DFT results

| Crystal | Theory | Volume per atom [Å³/atom] | measured |
|---|---|---|---|
| triclinic Na4P4O12·4H2O | r2SCAN+rVV10 | 11 | volume 11.60 Å³/atom (diffraction) |